Computed values

Compound  Space group  System  Theory  Result  observed
HfRe2S3Se2Te  Cm  -0.8% biaxial strain in the (001) plane  r²SCAN+rVV10  a-axis lattice constant 17.03 Å; b lattice parameter 3.317 Å; unit-cell parameter c 6.840 Å; calculated density 8.397 g/cc; avg. NN distance r_NN 2.466 Å; minimum first-shell distance around Re 2.350 Å  -
Co-Ni compound Co5Ni3  Cmmm, no. 65  uniaxial [100] strain of +2.25%  r2SCAN  a-axis lattice constant 7.085 Å; b lattice parameter 7.075 Å; unit-cell parameter c 3.407 Å; calculated density 9.155 g/cc; avg. NN distance r_NN 2.445 Å; minimum first-shell distance around Ni 2.438 Å  -
K3TeO3F3  R3, no. 146  biaxial ε_∥ = -1.5%, (0001) plane  HSE06  a-axis lattice constant 6.197 Å; unit-cell parameter c 15.64 Å; calculated density 3.350 g/cc; avg. NN distance r_NN 2.137 Å; minimum first-shell distance around F 2.013 Å; maximum first-shell F–neighbour separation r_max 2.013 Å  -
CSe2  Pa-3, no. 205  external pressure of 0.5 GPa  r²SCAN+rVV10  a-axis lattice constant 6.939 Å; calculated density 3.379 g/cc; avg. NN distance r_NN 1.692 Å; minimum first-shell distance around C 1.692 Å; maximum first-shell C–neighbour separation r_max 1.692 Å; volumetric change -5.160 %  -
Xe  P63/mmc, no. 194  -  HSE06+D3  a-axis lattice constant 4.663 Å; unit-cell parameter c 7.626 Å; calculated density 3.037 g/cc; avg. NN distance r_NN 4.663 Å  Xe (P63/mmc): a = 4.34 Å (film, 26 K); Xe (solid, Fm-3m): density 3.6 g/cm³
LaAuSbBi  Pmm2, no. 25  -  r2SCAN  a-axis lattice constant 4.557 Å; b lattice parameter 4.560 Å; unit-cell parameter c 10.52 Å; calculated density 10.13 g/cc; avg. NN distance r_NN 3.074 Å; minimum first-shell distance around Bi 2.973 Å  -
epsilon1-Cu3Ge  -  biaxial ε_∥ = -1%, (001) plane  r2SCAN  a-axis lattice constant 4.137 Å; b lattice parameter 5.184 Å; unit-cell parameter c 4.584 Å; calculated density 8.893 g/cc; avg. NN distance r_NN 2.554 Å; minimum first-shell distance around Cu 2.546 Å  Cu3Ge (Pmmn): a = 4.2 Å (on the paper's own axes)
layered CoLiO2  -  -  PBEsol  a-axis lattice constant 2.815 Å; unit-cell parameter c 13.80 Å; calculated density 5.148 g/cc; avg. NN distance r_NN 1.951 Å  a = 2.816, c = 14.053 Å (layered rhombohedral, hexagonal setting, powder XRD), density 5.1 g/cm³ (α-NaFeO2 type, theoretical (X-ray) density)
Fe-Pt-Ni compound Fe3Pt2Ni5  P4/mmm, no. 123  -  PBEsol  a-axis lattice constant 2.578 Å; unit-cell parameter c 17.65 Å; calculated density 12.04 g/cc; avg. NN distance r_NN 2.495 Å  -
cobalt nickel silicide (CoNi3Si4)  R3, no. 146  -  r2SCAN  a-axis lattice constant 6.288 Å; unit-cell parameter c 7.638 Å; calculated density 6.615 g/cc; avg. NN distance r_NN 2.324 Å; minimum first-shell distance around Co 2.294 Å; maximum first-shell Co–neighbour separation r_max 2.390 Å  -
V-Ni compound VNi  P4/mmm, no. 123  uniaxial [001] strain of +1%  r2SCAN  a-axis lattice constant 2.494 Å; unit-cell parameter c 3.747 Å; calculated density 7.809 g/cc; avg. NN distance r_NN 2.494 Å; minimum first-shell distance around Ni 2.494 Å; maximum first-shell Ni–neighbour separation r_max 2.573 Å  -
nickel germanide (Ni7Ge)  P-6m2, no. 187  biaxial ε_∥ = +3.6%, (0001) plane  PBEsol  a-axis lattice constant 5.116 Å; unit-cell parameter c 3.931 Å; calculated density 9.008 g/cc; avg. NN distance r_NN 2.455 Å; minimum first-shell distance around Ge 2.473 Å; maximum first-shell Ge–neighbour separation r_max 2.558 Å  -
Mg-Nb-Au compound Mg3NbAu4  P4/mmm, no. 123  biaxial ε_∥ = -1%, (001) plane  r2SCAN  a-axis lattice constant 3.078 Å; unit-cell parameter c 14.60 Å; calculated density 11.45 g/cc; avg. NN distance r_NN 2.829 Å; minimum first-shell distance around Au 2.820 Å; maximum first-shell Au–neighbour separation r_max 3.078 Å  -
FeCo3Pt4Ni6  Pm  -  r2SCAN  a-axis lattice constant 4.529 Å; b lattice parameter 2.637 Å; unit-cell parameter c 14.66 Å; calculated density 13.02 g/cc; avg. NN distance r_NN 2.503 Å; conventional unit-cell parameter β 96.31 deg  -
strontium scandium oxide (Sr3Sc2O7)  I4/mmm, no. 139  biaxial ε_∥ = +1.5%, (001) plane  r2SCAN  a-axis lattice constant 4.162 Å; unit-cell parameter c 20.63 Å; calculated density 4.318 g/cc; avg. NN distance r_NN 2.200 Å; minimum first-shell distance around O 2.059 Å; maximum first-shell O–neighbour separation r_max 2.082 Å  -
Co-Ag-Cu compound Co2Ag2Cu3  Cm, no. 8  -  PBEsol  a-axis lattice constant 8.596 Å; b lattice parameter 2.636 Å; unit-cell parameter c 7.861 Å; calculated density 9.800 g/cc; avg. NN distance r_NN 2.508 Å; conventional unit-cell parameter β 94.16 deg  -
ordered FeCo2Si1.5Ge0.5  Pmm2, no. 25  uniaxial [001] strain of -2%  PBEsol  a-axis lattice constant 3.754 Å; b lattice parameter 4.846 Å; unit-cell parameter c 6.377 Å; calculated density 7.219 g/cc; avg. NN distance r_NN 2.320 Å; minimum first-shell distance around Si 2.274 Å  -
Sb2AsS2  C2/m  +0.75% biaxial strain in the (001) plane  HSE06+D3  a-axis lattice constant 10.88 Å; b lattice parameter 3.962 Å; unit-cell parameter c 12.43 Å; calculated density 5.230 g/cc; avg. NN distance r_NN 2.450 Å; minimum first-shell distance around S 2.425 Å  unstrained Sb2AsS2 (paakkonenite, C2/m): density 5.21 g/cm³
silver manganese vanadium selenide (Ag3Mn3VSe8)  R-3m, no. 166  -  PBEsol  a-axis lattice constant 7.234 Å; unit-cell parameter c 19.65 Å; calculated density 6.552 g/cc; avg. NN distance r_NN 2.578 Å  -
platinum nickel arsenide (Pt5NiAs)  P4/mmm, no. 123  -  r2SCAN  a-axis lattice constant 3.884 Å; unit-cell parameter c 7.180 Å; calculated density 17.00 g/cc; avg. NN distance r_NN 2.601 Å  -
ordered Zr0.25Ti0.75Se3  Cm, no. 8  uniaxial [100] strain of -1%  HSE06+D3  a-axis lattice constant 10.50 Å; b lattice parameter 7.187 Å; unit-cell parameter c 10.20 Å; calculated density 5.553 g/cc; avg. NN distance r_NN 2.456 Å; minimum first-shell distance around Zr 2.679 Å  -
GePb8C3  P3m1, no. 156  -  r²SCAN+rVV10  a-axis lattice constant 3.621 Å; unit-cell parameter c 27.52 Å; calculated density 9.382 g/cc; avg. NN distance r_NN 2.444 Å; minimum first-shell distance around C 1.848 Å; maximum first-shell C–neighbour separation r_max 2.287 Å  -
KNaSr2Cl6  R3  +0.75% uniaxial strain along [11-20]  HSE06  a-axis lattice constant 7.449 Å; unit-cell parameter c 19.69 Å; calculated density 2.357 g/cc; avg. NN distance r_NN 2.896 Å; minimum first-shell distance around Sr 2.868 Å; maximum first-shell Sr–neighbour separation r_max 2.939 Å  -
ordered In0.875Al0.125Sb  Amm2, no. 38  uniaxial [010] strain of -1%  HSE06  a-axis lattice constant 9.196 Å; b lattice parameter 9.102 Å; unit-cell parameter c 13.04 Å; calculated density 5.493 g/cc; avg. NN distance r_NN 2.775 Å; minimum first-shell distance around In 2.808 Å  -